DFT results

Formula	Space group	Case	Functional	Remark	Result	observed
Cu2GeTe3	Imm2, No. 44	-	r²SCAN	-	D(E) averaged from about 0.2 eV below to about 0.2 eV above EF 0.154 states/eV per atom	-
Ag2K2Se4Zr	C2/m, No. 12	-	LDA	-	V/N 23 A^3/atom	-
CaPtGa	P63/mmc	-	SevenNet-l3i5 (machine-learned potential)	-	C44 22.56 GPa; polycrystalline Poisson's ratio ν (Hill average) 0.383; longitudinal sound velocity vl (polycrystalline) 3.217 km s⁻¹; vt (polycrystal) 1.399 km s⁻¹; Debye temperature ΘD from the average sound velocity 168.2 K	-
Na3VS2Se2	Fmm2	-	r²SCAN	-	electron band mass 1.07 m_0	-
Cd2Pb4S3Se3	C2/m, No. 12	-	LDA	doubtful: it includes the strain energy of another functional's geometry	formation energy per atom -0.5 eV atom⁻¹	-
Mg2PdSr	R3m, No. 160	-	WC	-	calculated band-gap energy 0.0 eV	-
BaCu2Te2	P-3m1, No. 164	-	SevenNet-l3i5 (machine-learned potential)	without LO-TO splitting	highest Γ-point phonon frequency 134 1/cm	-
Ga2MgSe3Te	P1, No. 1	-0.75% uniaxial strain along [010]	TASK	-	calculated direct gap Eg,dir 3.091 eV	-
CdMgSe4Zn2	P3m1, No. 156	-	PBEsol	without LO-TO splitting	highest Γ-point phonon frequency 305 1/cm	-
Ba2CuZn	R3m, No. 160	-	rVV10	-	lattice parameter a 4.550 Å; cell parameter along the c axis 24.70 Å; density 4.540 g/cc; mean nearest-neighbor separation 3.010 Å	-
GeLaO6Ta	P-31c, No. 163	-	MVS	-	electron band mass 1.11 m_0	-
AgSn2	I4/mcm, No. 140	-	HSE06	-	calculated band-gap energy 0.0 eV	-
GaIrRhZn	F-43m, No. 216	-3% biaxial strain in the (110) plane	r2SCAN+SOC	-	D(E) averaged from about 0.2 eV below to about 0.2 eV above EF 0.234 states/eV per atom; ⟨vF⟩ 9.133 10⁵ m/s; strain energy 34.03 meV atom⁻¹; average in-plane normal stress (+ tensile, − compressive) -14.47 GPa	-
NaAlH2	Cmcm	-	HSE06	-	density 1.371 g/cc; mean nearest-neighbor separation 1.849 Å; lattice parameter a 4.946 Å; unit cell dimension b 11.38 Å; cell parameter along the c axis 4.473 Å; Na-site bond length averaged over the 6 nearest neighbours 2.505 Å	-
MgSb2Sr2	Cmc2_1, No. 36	-0.8% uniaxial strain along [001]	r²SCAN	-	lowest zone-center optical phonon frequency (negative if imaginary) 60.90 1/cm	-
AgBiSr	P-6m2, No. 187	-	WC	-	calculated band-gap energy 0.0 eV	-
GaNaO4Sn	I-4, No. 82	-	r²SCAN	-	calculated band-gap energy 3.0 eV	-
BiIS	P3m1, No. 156	-	GW (G₀W₀@r2SCAN)	-	calculated band-gap energy 2.6 eV	BiIS (Pnma): optical gap = 1.58 eV (light polarised E perpendicular to c)
HfO2	Pca21	-2% biaxial strain in the (100) plane	DD-RSH-CAM	-	calculated band-gap energy 7.2 eV	unstrained HfO2 (monoclinic, P21/c): band gap = 5.7 eV
Ir4Sc3Ti	P4/mmm, No. 123	-	MACE-MPA-0 (machine-learned potential)	doubtful: it relaxed to a cell whose proportions differ from the given one's by over 8%	C44 78.23 GPa; polycrystalline Poisson's ratio ν (Hill average) 0.360; longitudinal sound velocity vl (polycrystalline) 4.442 km s⁻¹; vt (polycrystal) 2.078 km s⁻¹; Debye temperature ΘD from the average sound velocity 274.2 K	-
LaIn2BiTe3S	Pm	-	B3PW91	-	calculated band-gap energy 1.1 eV	-
MgPtCuPb	F-43m	-	HSE06	-	incompressibility 93 GPa	-
Cs4Au2PSb	Amm2	-	r2SCAN+D3(BJ)-ATM	-	electron band mass 0.47 m_0	-
AuInS2	R-3m, No. 166	-	mTASK	doubtful	reciprocal of the direction-averaged inverse hole effective mass 0.619 m_0	-
As2Se3	C2/m, No. 12	-	MS0	doubtful: it includes the strain energy of another functional's geometry	formation energy per atom -0.1 eV atom⁻¹	As2Se3 (P21/c): formation enthalpy = -85.9 kJ/mol (at 298 K, by fluorine combustion calorimetry)
Cd2HfO4	Cmmm, No. 65	-	r²SCAN	-	largest normal-mode wavenumber at the simulation cell's Brillouin-zone center 692.5 1/cm	-
BaSrSn2Se4	P2/m	-	GW (G₀W₀@HSE06)	-	calculated band-gap energy 1.8 eV	-
InGaS3	Cmc21	-	BEEF-vdW	-	formation energy per atom -0.7 eV atom⁻¹	-
CoGe2IrY	I-4m2, No. 119	-	PBEsol	-	lowest zone-center optical phonon frequency (negative if imaginary) 116.9 1/cm	-
Mg3Se5Zn2	C2/m, No. 12	-	r2SCANh	-	calculated direct gap Eg,dir 1.643 eV	-
CuGaOS	R-3m, No. 166	-	HSE06	-	D(E) averaged from about 0.2 eV below to about 0.2 eV above EF 0.056 states/eV per atom	-
AlGa2PTe3	Cm, No. 8	-	PBEsol	-	formation energy per atom -0.3 eV atom⁻¹	-